Calculated properties

r2SCAN meta-GGA predicts that Ti3RuPd4 (space group P4/mmm, no. 123) has a ΔEf of -0.67 eV atom⁻¹.
r2SCAN meta-GGA gives Sm2Ti2O5S2 (space group I4/mmm, no. 139) a ΔEf of -3.20 eV atom⁻¹.
DFT (PBE) predicts that La3Cu3Sb4 (space group I-43d, no. 220) has a ΔEf of -0.84 eV atom⁻¹.
r²SCAN+rVV10 predicts that Cu2MoTe4 (space group I-42m, no. 121) has a ΔEf of -0.12 eV atom⁻¹.
r2SCAN meta-GGA predicts that NaBa2CuO4 (space group P4/mmm, no. 123) has a ΔEf of -1.99 eV atom⁻¹.
vdW-DF3-opt2 gives LuAgAu2O4 (space group P-1, no. 2) a ΔEf of -1.24 eV atom⁻¹.
DFT (PBE) gives L21 Ni2TaGa a ΔEf of -0.35 eV atom⁻¹.
DFT (PBE) gives Sc2RuAl (space group Fm-3m, no. 225) a ΔEf of -0.51 eV atom⁻¹.
r2SCAN meta-GGA predicts that FrIO4 (space group I4_1/a, no. 88) has a ΔEf of -0.72 eV atom⁻¹.
r2SCAN meta-GGA predicts that LiGa (space group P63/mmc) has a ΔEf of -0.34 eV atom⁻¹. Experiment gives LiGa (Fd-3m) a formation enthalpy of -69 kJ/mol (by direct reaction calorimetry).
r2SCAN meta-GGA predicts that Nb3MoCo8Al4 (space group Pm-3m, no. 221) has a ΔEf of -0.40 eV atom⁻¹.
r2SCAN meta-GGA gives La2FeIrO6 (space group P2_1/c, no. 14) a ΔEf of -2.52 eV atom⁻¹.
DFT (PBE) predicts that TaRu (space group P2/m, no. 10) has a ΔEf of -0.32 eV atom⁻¹.
DFT (PBE) predicts that KMnO4 (space group P-4, no. 81) has a ΔEf of -1.54 eV atom⁻¹. As measured, KMnO4 (Pnma) has a formation enthalpy of -837.2 kJ/mol (298.15 K).
r²SCAN+rVV10 predicts that BaBiO2Br (space group I4_1/amd, no. 141) has a ΔEf of -2.15 eV atom⁻¹.
r2SCAN meta-GGA gives PdSn4 (space group Ccce, no. 68) a ΔEf of -0.15 eV atom⁻¹. Experiment gives it a formation enthalpy of -135 kJ/mol.
r2SCAN meta-GGA gives UAlSi (space group I4_1md, no. 109) a ΔEf of -0.37 eV atom⁻¹.
r2SCAN meta-GGA predicts that Li2Mo3Se4 (space group R-3, no. 148) has a ΔEf of -0.88 eV atom⁻¹.
r2SCAN meta-GGA gives MgCu4In (space group F-43m, no. 216) a ΔEf of -0.12 eV atom⁻¹.
r2SCAN meta-GGA gives TiAlGe (space group I4_1/amd, no. 141) a ΔEf of -0.33 eV atom⁻¹.
r2SCAN meta-GGA predicts that B2 CsBr has a ΔEf of -2.03 eV atom⁻¹. When CsBr (Pm-3m) is measured, the formation enthalpy is -97.64 kcal/mol (298 K).
DFT (PBE) predicts that RbBiS2 (space group R-3m) has a ΔEf of -0.79 eV atom⁻¹.
r2SCAN meta-GGA gives PaB4 (space group P4/mbm, no. 127) a ΔEf of -0.64 eV atom⁻¹.
r²SCAN+rVV10 predicts that LiAl(CO3)2 (space group C2/c, no. 15) has a ΔEf of -2.10 eV atom⁻¹.
r2SCAN meta-GGA predicts that Ca2Ni3Sn (space group P6_3/mmc, no. 194) has a ΔEf of -0.25 eV atom⁻¹.
r2SCAN meta-GGA predicts that Sm2MgPt2 (space group P4/mbm, no. 127) has a ΔEf of -1.08 eV atom⁻¹.
PBE+U predicts that MnCrO4 (space group Cmcm, no. 63) has a ΔEf of -1.94 eV atom⁻¹.
HSE06 hybrid DFT gives Li2ZnSiSe4 (space group I-4, no. 82) a ΔEf of -0.98 eV atom⁻¹.
r2SCAN meta-GGA predicts that CsRbSr2Br6 (space group R32) has a ΔEf of -2.26 eV atom⁻¹.
r²SCAN+U predicts that PbCoCl4 (space group I-42d, no. 122) has a ΔEf of -1.19 eV atom⁻¹.
r²SCAN+D4 gives PtBrCl (space group Cm) a ΔEf of -0.39 eV atom⁻¹.
DFT (PBE) predicts that Zr3Ni3Sb4 (space group I-43d, no. 220) has a ΔEf of -0.66 eV atom⁻¹.